Calculated properties

At the r2SCAN+rVV10 level, PbSi3 [C2/m] shows a volume per atom of 24.1 Å³ per atom.

Experimentally, CrO2 (P42/mnm) has a volume of 9.50 Å³/atom (diffraction). According to DFT (LDA), CrO2 [R3m] has a volume per atom of 8.9 Å³ per atom.

At the DFT-r2SCAN level, Zr2MoC2N [P-3m1] shows a formation energy per atom of -1.04 eV/atom.

According to vdW-DF2, ZrV2Al2 [P4/mbm] has a mean density of states in a window of roughly ±0.2 eV centred on EF of 1.007 states/eV per atom.

At the DFT-r2SCAN level, W2Rh2CuAl3 [P4mm] shows a mean density of states in a window of roughly ±0.2 eV centred on EF of 0.486 states/eV per atom.

According to DFT-HSE06, In2AlP2As [Cm] (at 2 GPa) has a cell parameter a of 21.19 Å, a lattice constant b of 4.083 Å, a cell parameter along the c axis of 7.073 Å, a theoretical density of 4.529 g cm⁻³, an average nearest-neighbor distance of 2.444 Å and a min. In–1NN distance of 2.504 Å.

According to mBJ, BAl2As2Sb [Pm] has a hole conductivity effective mass (directional harmonic mean) of 0.273 m₀.

At the vdW-DF3-opt1 level, NaTlO [R-3m] shows a volume per atom of 18.4 Å³ per atom.

According to DFT (LDA), ZrVNi2Ge4 [P4mm] (using the ZrTiNi2Ge4 cell parameters) has a net magnetic moment μ of 0.00 Bohr magnetons per atom.

At the DFT-HSE06 level, GeSi3 [C2/m] shows a calculated lowest direct bandgap of 1.405 eV.

According to DFT-PBEsol, BaLaPd2P2 [P-3m1] (at 3 GPa) has a mean density of states in a window of roughly ±0.2 eV centred on EF of 0.263 states/eV per atom.

According to DFT (LDA), SrGeS2 [R-3m] has a volume per atom of 22.8 Å³ per atom.

According to optPBE-vdW, RbInAsH [P3m1] has a minimum optical phonon frequency ω_min at the Γ point (imaginary modes negative) of 67.06 cm⁻¹.

At the WC level, GaSbO4 [F-43m] shows a C11 of 93.17 GPa and a C12 of 76.59 GPa.

At the DFT-r2SCAN level, TiGa2Al [I4/mmm] shows a formation energy per atom of -0.39 eV/atom.

At the AM05 level, CuAu-ordered GaAlN2 (at 10 GPa) shows a calculated lowest direct bandgap of 3.154 eV.